Within PET-OMat-S (machine-learned potential), delta-TiH2 [Fm-3m] (remark: doubtful: the cell is unstable against strain in DFT) is found to have a stiffness matrix element C11 of 107.5 GPa, a stiffness matrix element C12 of 117.1 GPa and a stiffness matrix element C44 of 6.04 GPa.

Within MEAM (force field), Mg$_{3}$Li$_{5}$ [No. 65] is found to have a Debye temperature from elastic constants of 383.8 K.

K$_{4}$H$_{3}$Br [No. 221] was studied in DFT-PBEsol, where its transverse sound velocity v$_{t}$ of the polycrystalline aggregate equals 2.318 km/s and its Debye temperature from elastic constants equals 252.4 K.

fluorite-type cobalt disilicide [No. 225] was studied in DFT (LDA), where its average DOS within approximately ±0.4 eV of the Fermi level equals 0.328 states/eV per atom.

diiridium phosphide [No. 225] was studied in DFT-PBE, where its ΔH$_{f}$ equals -0.40 eV/atom.

Within DFT-PBEsol, Ag2CuAl [P3m1] is found to have a lattice parameter along the a axis of 2.834 Å, a lattice constant c of 8.669 Å, a theoretical density of 8.431 g/cm^3 and a mean nearest-neighbor separation of 2.624 Å.

Within PBE+D4, zinc-blende boron phosphide (at 8 GPa) is found to have an electron effective mass of 0.30 m0. In the lab, BP (zincblende, F-43m) at ambient pressure shows an electron mass of 0.67 m_e (300 K).

Within DFT (r2SCAN), Hg$_{2}$MgS$_{3}$ [No. 119] is found to have an electron effective mass of 0.12 m0.

Within DFT (LDA), rhombohedral BTO (remark: doubtful) is found to have a directional harmonic mean hole mass ⟨1/m$_{h}$*⟩⁻¹ of 1.119 m0.

Within optB88-vdW, tetragonal PbTiO3 [P4mm] is found to have a theoretical bandgap energy of 1.87 eV.

fluorite-type In$_{2}$Au (-2% biaxial strain in the (001) plane) was studied in DFT-PBEsol (remark: doubtful), where its energy difference ΔE with respect to the unstrained lattice equals 3.899 meV per atom.

Within DFT-PBEsol, zinc-blende ZnSe [No. 216] (-2% uniaxial strain along [111]) is found to have a bulk elastic modulus of 69 GPa. As measured, unstrained ZnSe (cubic, F-43m) has a bulk modulus of 59.5 GPa (single crystal, 298 K, from single-crystal elastic constants at constant E).

Within TPSS, B$_{2}$NP [No. 156] (+5.4% shear strain between [11-20] and [1-100]) is found to have a theoretical bandgap energy of 0.00 eV.

tantalum arsenide [No. 43] was studied in PET-OMAD-S (machine-learned potential), where its bulk elastic modulus equals 179 GPa.

Within DFT-PBE, rock-salt YSe [Fm-3m] (+2% biaxial strain in the (001) plane, other dimensions held) is found to have an average DOS within approximately ±0.2 eV of the Fermi level of 0.539 states/eV per atom, an average Fermi velocity of 7.742 10⁵ m/s, an energy difference ΔE with respect to the unstrained lattice of 11.76 meV per atom and a mean in-plane stress σ$_{∥}$ (positive = tensile) of 3.770 GPa.

zinc-blende CdTe [F-43m] (-1% biaxial strain in the (001) plane) was studied in PBEsol on HSE06 bands+SOC, where its μ$_{n}$ (directional avg., T = 300 K) equals 1320 cm²/(V s), its average in-plane electron mobility at 300 K (strain plane) equals 1325 cm²/(V s), its μ$_{e}$ at 300 K (⊥ strained plane) equals 1311 cm²/(V s), its hole mobility μ$_{h}$ at 300 K (averaged over directions) equals 119.4 cm²/(V s), its mean mobility of holes parallel to the strained plane at 300 K equals 127.7 cm²/(V s) and its hole drift mobility perpendicular to the plane of strain (T = 300 K) equals 102.7 cm²/(V s). Experimentally, unstrained CdTe (F-43m) has an electron mobility of 1000 cm²/(V s) (298 K) and a hole mobility of 104 cm²/(V s) (300 K).

MgZn3F8 [Immm] was studied in DFT-PBEsol (remark: doubtful), where its directional harmonic mean hole mass ⟨1/m$_{h}$*⟩⁻¹ equals 1.940 m0.

SrCuP [P63/mmc] (on the lattice of CaCuP) was studied in DFT-PBE (remark: doubtful), where its average DOS within approximately ±0.2 eV of the Fermi level equals 0.057 states/eV per atom.

MgAl2O4 spinel [Fd-3m] (-1.5% biaxial strain in the (001) plane) was studied in TPSS, where its electron effective mass equals 0.37 m0.

Within DFT-PBEsol, 4H-ZnS [P63mc] is found to have a cell volume per atom of 19.2 Å³ per atom. Measurements on ZnS (P63mc) find a volume of 19.81 Å³/atom (4-layer polytype, diffraction).

Within DFT-PBEsol, CuRhTi$_{2}$ [No. 99] (remark: doubtful: the average over energy may be far from the value at the Fermi level itself, and can even change the other way) is found to have an average DOS within approximately ±0.2 eV of the Fermi level of 0.843 states/eV per atom.

rutile stannic oxide [No. 136] (at 3 GPa) was studied in GLLB-SC, where its directional harmonic mean hole mass ⟨1/m$_{h}$*⟩⁻¹ equals 1.625 m0.

Within DFT-PBEsol, CdBeSSe [R3m] is found to have a lowest zone-centre optic mode frequency (negative when imaginary) of 64.13 cm^-1.

Ir$_{2}$PtRh [No. 123] was studied in PET-OMat-S (machine-learned potential), where its ΔH$_{f}$ equals 0.24 eV/atom.